First-principles data

Compound  Symmetry  System  expt.  Functional  Remark  Result
Hf₂Zr₂CN₃  Cm, no. 8  4 + 4 superlattice  -  GGA-PBEsol  -  volume 11.8 Å³ per atom
MoSeTe  -  two-dimensional crystal  -  LDA  doubtful  ionization energy 5.00 eV
SnGeS3Se  P3m1  1 + 1 superlattice  -  PET-MAD-S 1.6+D3(BJ) (machine-learned potential)  -  formation energy -0.39 eV per atom
Sn₂Pb₂Se₂TeS  P4/mmm, no. 123  3 + 3 superlattice  -  GGA-PBE  -  formation energy -0.42 eV per atom
Cd₂ZnHgSe₂Te₂  Pc, no. 7  2 + 2 superlattice  -  GGA-PBE  -  density 5.981 g/cm³; mean distance to the nearest neighbour 2.641 Å; lattice constant a 7.702 Å; lattice constant b 8.944 Å; lattice constant c 7.726 Å; β of the conventional cell 109.4 °
Nb3Sb  Pm-3n  -  band gap 0 eV (a metal, no gap)  r²SCAN  -  calculated band gap 0.00 eV
FePt2Cu  P4/mmm  -  -  PW91  not the ground state  density of states within about 0.4 eV of the Fermi level 0.697 states/eV per atom; spin polarisation near the Fermi level -54.09 %; largest spin moment on one atom 3.265 μB
ZnFeCo₂  P4/mmm, no. 123  -  -  GGA-PBEsol  -  formation energy 0.00 eV per atom
In₂MgZnSi₂N₆  P1, no. 1  1 + 1 superlattice  -  PET-OMat-S+D3(BJ) (machine-learned potential)  -  shear modulus (Hill average) 85.41 GPa; Young's modulus (Hill average) 217.8 GPa; highest zone-centre vibration of the computed cell 873.0 cm⁻¹; Poisson's ratio (Hill average) 0.275; longitudinal speed of sound in a polycrystal 7.203 km/s; transverse speed of sound in a polycrystal 4.014 km/s
Ti₄Ta₂AlCrC₄  P-6m2, no. 187  1 + 1 superlattice  -  GGA-PBE  -  magnetic moment 0.21 μB per atom
Cd2ZnHgS2Se2  Pm  1 + 1 superlattice  -  GGA-PBE  -  density 5.604 g/cm³; mean distance to the nearest neighbour 2.519 Å; lattice constant a 7.298 Å; lattice constant b 4.193 Å; lattice constant c 7.326 Å; β of the conventional cell 109.6 °
KCuMnS2  I-4m2  -  -  GGA-PBEsol  -  magnetic moment 1.00 μB per atom
MoNi₃  Pmmn, no. 59  -  -  GGA-PBEsol  -  density of states within about 0.4 eV of the Fermi level 0.836 states/eV per atom
MgCdHg₄Se₆  C2, no. 5  1 + 1 superlattice  -  MACE-MPA-0 (machine-learned potential)  doubtful: it relaxed to a cell whose proportions differ from the given one's by over 8%  formation energy -0.40 eV per atom
In₂AlGaSb₄  Pm, no. 6  1 + 1 superlattice  -  r²SCAN  -  volume 32.1 Å³ per atom
WO2  -  sheet  -  PBE0@PBE  -  calculated smallest direct gap 3.340 eV
rock-salt ScN  -  -  Debye temperature 721 K  r²SCAN  -  longitudinal speed of sound in a polycrystal 10.09 km/s; transverse speed of sound in a polycrystal 6.260 km/s; elastic Debye temperature 913.6 K
MoSe2  -  sheet, two layers, turned 180°, Se over a hollow  -  PBE+D3(BJ)  -  electron affinity 3.89 eV
WSe₂  -  two-dimensional crystal, two layers, turned 180°, Se over a hollow  -  rev-vdW-DF2  -  ionization energy 5.30 eV
PbI₂  -  two-dimensional crystal, two layers, parallel, I over I  -  r2SCAN+D3(BJ)  -  electron affinity 3.63 eV
ZnSnO2  P4/nmm  4 + 4 superlattice  -  LDA  -  formation energy -1.44 eV per atom
CdSiN₂  P3m1, no. 156  -  -  MS2  doubtful: it includes the strain energy of another functional's geometry  formation energy -0.05 eV per atom
BaNiPdAs₂  P2₁/m, no. 11  1 + 1 superlattice  -  GGA-PBE  -  formation energy -0.70 eV per atom
MoS2  -  sheet, two layers, parallel, S over S  -  LDA  -  binding energy of the two layers 0.124 J/m²
Na4SiGeO6  Cm  1 + 1 superlattice  -  PBE+D3  -  volume 13.5 Å³ per atom
CdBr₂  -  two-dimensional crystal, two layers, turned 180°, Br over Br  -  HSE  -  calculated band gap 4.33 eV
PdPtCd4Zn2  Pmm2  2 + 2 superlattice  -  GGA-PBE  -  formation energy -0.20 eV per atom
MnCdSn2N2P2  P3m1  2 + 2 superlattice  -  GGA-PBEsol  -  density 5.682 g/cm³; mean distance to the nearest neighbour 2.171 Å; lattice constant a 3.539 Å; lattice constant c 26.66 Å; mean distance from Mn to its nearest neighbour 1.911 Å; mean distance from Cd to its nearest neighbour 2.234 Å
LaPtGe  I4₁md, no. 109  -  a = 4.265 Å (tetragonal, non-centrosymmetric ordered alpha-ThSi2 type, 300 K, synchrotron powder XRD)  r²SCAN  -  lattice constant a 4.290 Å; lattice constant c 15.02 Å; density 9.767 g/cm³; mean distance to the nearest neighbour 2.746 Å; mean distance from Ge to its 3 nearest neighbours 2.490 Å
InGaSeTe  -  two-dimensional crystal, two layers, turned 180°, Te over a hollow  -  MACE-MPA-0+D3(BJ) (machine-learned potential)  -  binding energy of the two layers 0.281 J/m²
LiBiTi2O6  R3  -  -  r²SCAN  -  formation energy -2.64 eV per atom
CsRbBr₂  P4/mmm, no. 123  3 + 3 superlattice  -  GGA-PBE  doubtful: the result may have an error that comes from the set-up or the analysis  hole mass (harmonic mean over directions) 2.156 m_e